## orthorhombic HfWTi2O8 (space group Cmmm, #65)
DFT (r2SCAN) results
a: 6.607 Å
unit cell dimension b: 6.670 Å
unit cell dimension c: 6.099 Å
theoretical density: 7.241 g cm⁻³
average distance from each atom to its closest neighbor: 1.982 Å

## orthorhombic BaCuF4 (space group Cmc2_1, #36), ε_[001] = -3%, uniaxial
DFT-PBEsol results
a: 4.392 Å
unit cell dimension b: 14.02 Å
unit cell dimension c: 5.424 Å
theoretical density: 5.507 g cm⁻³
average distance from each atom to its closest neighbor: 2.083 Å
shortest bond length from Cu to its first coordination sphere: 1.912 Å
observed: BaCuF4 (Cmc21): a = 4.476, b = 13.972, c = 5.551 Å (on the paper's own axes)

## rhombohedral Lu2PBi (space group R-3m, #166)
DFT-PBEsol results
a: 4.010 Å
unit cell dimension c: 20.77 Å
theoretical density: 10.16 g cm⁻³
average distance from each atom to its closest neighbor: 2.823 Å

## δ′-NbN (space group P63/mmc), -0.8% biaxial strain in the (0001) plane
DFT-PBE results
a: 2.958 Å
unit cell dimension c: 5.589 Å
theoretical density: 8.382 g cm⁻³
average distance from each atom to its closest neighbor: 2.207 Å
shortest bond length from Nb to its first coordination sphere: 2.207 Å
maximum first-shell Nb–neighbour separation r_max: 2.207 Å
observed: unstrained NbN (phase not stated): density = 8.4 g/cm³ (298 K); unstrained NbN (δ', anti-NiAs type, P63/mmc): a = 2.968, c = 5.549 Å (298 K)

## orthorhombic InAlAsN (space group Pmm2, #25), under biaxial strain of -1.5% in the (001) plane
DFT-PBE results
a: 3.246 Å
unit cell dimension b: 3.981 Å
unit cell dimension c: 5.728 Å
theoretical density: 5.176 g cm⁻³
average distance from each atom to its closest neighbor: 2.134 Å
shortest bond length from Al to its first coordination sphere: 1.897 Å

## trigonal Cs2CuAlCl6 (space group P-3m1, #164)
DFT-PBEsol results
a: 7.106 Å
unit cell dimension c: 5.973 Å
theoretical density: 3.617 g cm⁻³
average distance from each atom to its closest neighbor: 2.600 Å

## cubic lead metasilicate (space group Pm-3m, #221), under biaxial strain of +0.8% in the (111) plane
DFT-PBE results
a: 3.764 Å
theoretical density: 8.820 g cm⁻³
average distance from each atom to its closest neighbor: 2.036 Å
shortest bond length from Pb to its first coordination sphere: 2.653 Å
maximum first-shell Pb–neighbour separation r_max: 2.671 Å
strain along the (111) plane normal: -0.231 %
observed: unstrained PbSiO3 (alamosite, monoclinic, P2/c): density = 6.49 g/cm³

## trigonal In4Se3S (space group P3m1, #156)
PBE+D3(BJ) results
a: 3.994 Å
unit cell dimension c: 16.62 Å
theoretical density: 5.266 g cm⁻³
average distance from each atom to its closest neighbor: 2.630 Å